AuIn2SnBi (P3m1, no. 156), (11-20) facet, 6.8 Å film; HSE; theoretical band gap 0.0 eV
τ-Co20Al3B6, N_{B} defect, 1 in 6; HSE; net spin magnetisation per cell 28.33 μ_B; max. atomic spin moment ms 1.753 μ_B
Mg2Ga2Al3 (C2/m), (100) surface, 9.4 Å film; r²SCAN; work function Φ 4.1 eV
MoNiAu2 (P4mm, no. 99), (110) facet, 3.9 Å film; HSE (remark: doubtful: it includes the strain energy of another functional's geometry); surface formation energy 1.5 J m⁻²
Ba2WO5 (Pnma, no. 62); optB88-vdW; theoretical largest Eg near the Fermi energy 2.839 eV; theoretical E_LUMO − E_HOMO 2.839 eV [measured: band gap 3.9 eV (powder, UV-vis diffuse reflectance)]
CoNi2Cu5 (R3m), (11-20) surface, 3.7 Å film; r²SCAN; spin polarization around the Fermi energy -46.81 %; max. atomic spin moment ms 2.095 μ_B
BaMg2As2 (I4/mmm, no. 139), (100) facet, 4.3 Å film; LDA (remark: doubtful: it includes the strain energy of another functional's geometry); surface formation energy 0.7 J m⁻²
AmSb (R-3m, no. 166); mBEEF; electronic DOS in a window of about ±0.4 eV centered on the Fermi energy 1.929 states/eV per atom; max. atomic spin moment ms 6.634 μ_B
Cr2O3 (Immm, no. 71), (010) facet, 3.9 Å film; GGA-PBEsol (remark: not the ground state); magnetization M 1.2 μ_B/atom
Ba5Pb3O8 (I4mm, no. 107); r2SCAN+D3(BJ); mean atomic volume 19 Å³ per atom
Ni6AlTe2 (Cm), neutral Te vacancy (8-fold site), 36-atom cell; GGA-PBEsol; electronic DOS in a window of about ±0.4 eV centered on the Fermi energy 0.883 states/eV per atom
Ti2Ir2In (P4/mbm, no. 127), neutral V_{Ir} defect, 40-atom cell; optB88-vdW; electronic DOS in a window of about ±0.4 eV centered on the Fermi energy 0.690 states/eV per atom